Ruddlesden-Popper Sr2TiO4 (I4/mmm, #139)
functional: Boltzmann equation in r2SCAN
proportion of the phonon thermal conductivity due to interband tunnelling at 300 K in r2SCAN: 8.27 %
lattice thermal conductivity anisotropy ratio κ_max/κ_min at 300 K (BTE, r2SCAN): 1.31
lattice contribution to the thermal conductivity along the least conducting axis at 300 K, calculated by solving the BTE with the r²SCAN functional: 4.99 W m-1 K-1
mean fractional phonon linewidth ⟨Γ/ω⟩ at T = 300 K from r²SCAN: 3.6 %
average lattice thermal conductivity at 300 K from the Boltzmann transport equation with r2SCAN: 6.03 W m-1 K-1
measured: Sr2TiO4 (I4/mmm): thermal conductivity = 2.9 W/(m K) (film, 200 nm, along c, 295 K, time-domain thermoreflectance)

Pt5GaP (P4/mmm), (112) surface
functional: r2SCAN meta-GGA
work function Φ: 5.32 eV

FeTaSe3 (P21/m)
functional: r2SCAN+rVV10, with independent particles
imaginary part of the film's refractive index at 365 nm: 1.63
refractive index n of the film at 365 nm: 2.52

perovskite SrCeO3
functional: HSEsol
volume: 15.4 Å³/atom

zircon DyVO4
functional: BSE on r2SCAN
O K-edge linear dichroism: 1.55 Mb
redshift of the first oxygen K-edge peak from the conduction band onset by the Bethe-Salpeter equation: 2.2 eV

Bi3SbO7 (Cmcm, #63)
functional: r2SCAN meta-GGA
total magnetic moment per atom: 0.00 μB/atom

Y5CSe4 (I4/m, #87)
functional: r2SCAN meta-GGA
minimum principal-axis plasma energy ħω_p,min: 4.20 eV
principal plasma energy ratio ħω_p,mid/ħω_p,max: 0.84
solar-weighted absorptance of a planar surface: 55 %
plasmonic quality factor −ε1/ε2 at 1550 nm: 2.61
reflectance R at λ = 1550 nm: 87 %
ΔR between polarizations at 1550 nm: 9 points

BiPtTe (P213, #198)
functional: r2SCAN meta-GGA
volume: 25.3 Å³/atom

AlSbO4 (Cmmm, #65)
functional: r2SCAN meta-GGA
shear modulus: 135 GPa
Young's modulus of elasticity: 337 GPa

Ti4CdC3 (P63/mmc)
functional: r2SCAN meta-GGA
K0: 164 GPa

AuGeTe (Pmn21, #31)
functional: r2SCAN, intrinsic part, bands filled at 300 K
σSH (r2SCAN, spin ∥ spin current): 155 ħ/e S/cm
r2SCAN SHC: 95 ħ/e S/cm

PdCu8 (I4/mmm)
functional: r2SCAN meta-GGA
shear modulus: 59 GPa
Young's modulus of elasticity: 157 GPa

CaMnPF (P4/nmm)
functional: r2SCAN meta-GGA
calculated density: 3.69 g cm⁻³
formation energy with respect to competing phases: -10 meV/atom
cohesion energy: 4.62 eV/atom

NaPbF3 (Pnma, #62)
functional: r2SCAN meta-GGA
calculated density: 6.36 g cm⁻³
formation energy with respect to competing phases: 19 meV/atom
cohesion energy: 4.00 eV/atom

ScHfTi2Sb2 (I4mm, #107)
functional: r2SCAN meta-GGA
total magnetic moment per atom: 0.00 μB/atom

ZnCo2S4 (Fd-3m)
functional: r2SCAN meta-GGA
r2SCAN-BTE κl ∥ a at 300 K: 27.50 W m-1 K-1
lattice thermal conductivity along the b axis at 300 K (BTE, r2SCAN): 27.50 W m-1 K-1
lattice thermal conductivity κL in the c direction at 300 K from the phonon BTE with the r2SCAN functional: 27.50 W m-1 K-1
Λ50 at 300 K (phonon BTE, r2SCAN): 180.6 nm
mean κ_lat at 300 K with no phonon–isotope scattering (r2SCAN phonon BTE): 28.40 W m-1 K-1
four-phonon scattering rate of heat-carrying phonons normalized to their total rate at 300 K (Boltzmann equation, r2SCAN functional): 4.4 %

ScMoGe (P-62m, #189)
functional: r2SCAN meta-GGA
volume: 17.5 Å³/atom

Ba3Zn3(TeO6)(PO4)2 (P321)
functional: HSE06 hybrid DFT
total magnetic moment per atom: 0.00 μB/atom

CsGaBr4 (Pnma)
functional: HSE06 hybrid DFT
calculated Eg (direct): 4.75 eV

Ta6Nb5Rh(123) (Immm, #71)
functional: DFT (PBEsol)
work function Φ: 4.63 eV

Zn2SiO4-III
functional: r2SCAN+rVV10, Reuss's bound at 300 K
bulk modulus in the Reuss approximation at T = 300 K from the r2SCAN meta-GGA: 83.8 GPa

La2SnAs (Cmcm)
functional: r2SCAN+rVV10
shear modulus: 35 GPa
Young's modulus of elasticity: 89 GPa

KAsTeO6 (P312, #149)
functional: a fit to the RPA's screening (on r2SCAN's bands)
inverse range of the dielectric screening: 1.37 Å⁻¹

Zr4TiN5 (I4/m, #87)
functional: isotropic Eliashberg theory in r2SCAN
Tc obtained from the isotropic Eliashberg equations with the r²SCAN functional: 15.3 K